Computed values

Crystal, Space group, Case, Functional, Remark, Result, lab value
tetragonal HgNa2SiSe4, I-42m, -, r²SCAN+D3(BJ)-ATM, -, mean electron mass 0.19 electron masses, -
InAl3P3Sb, Pmm2, +3% biaxial strain in the (001) plane, HSE06, -, longest distance from Sb to its first shell of neighbours 2.629 Å; strain normal to the (001) plane -3.118 %, -
orthorhombic ordered Hf0.5Ti0.5B2, Pmmm, -, r²SCAN, -, volume 9.2 Å³ per atom, -
cubic WVNbTi, F-43m, -, vdW-DF3-opt2, -, volume 15.7 Å³ per atom, -
orthorhombic Pb4CdS5, Immm, lattice parameters set to MgPb4S5 values, r²SCAN, -, mean distance to the nearest neighbour 2.838 Å; mean distance from the Cd site to its 6 nearest neighbours 2.801 Å, -
VPd3, Pm-3m, -, HSE06, doubtful, volume 15.0 Å³ per atom, VPd3 (I4/mmm): volume 14.34 Å³/atom (diffraction)
tetragonal PbCdCuAgSe4, I-4, -, PET-OMat-S (machine-learned potential), -, bulk modulus 45 GPa, -
orthorhombic V2NbTaO10, Amm2, -, r²SCAN, -, volume 15.4 Å³ per atom, -
tetragonal Ba2SeH2, I4/mmm, (100) plane strained biaxially by +1%, PBEsol, -, "energy relative to the unstrained cell 1.206 meV/atom; mean in-plane stress, positive in tension 0.825 GPa", -
tetragonal Li2Rb2SeTe, P4mm, -, PBEsol, -, lowest optical phonon at the zone centre (negative if imaginary) 61.69 cm⁻¹; mean electronic relative permittivity 4.442; long-wavelength refractive index (mean over directions) 2.108; birefringence (extraordinary less ordinary index) -0.077, -
tetragonal Zr2CO, P4mm, -, SevenNet-l3i5 (machine-learned potential), -, lowest optical phonon at the zone centre (negative if imaginary) 62.15 cm⁻¹, -
RhAl, P2/m, -, N12, -, volume 13.7 Å³ per atom, -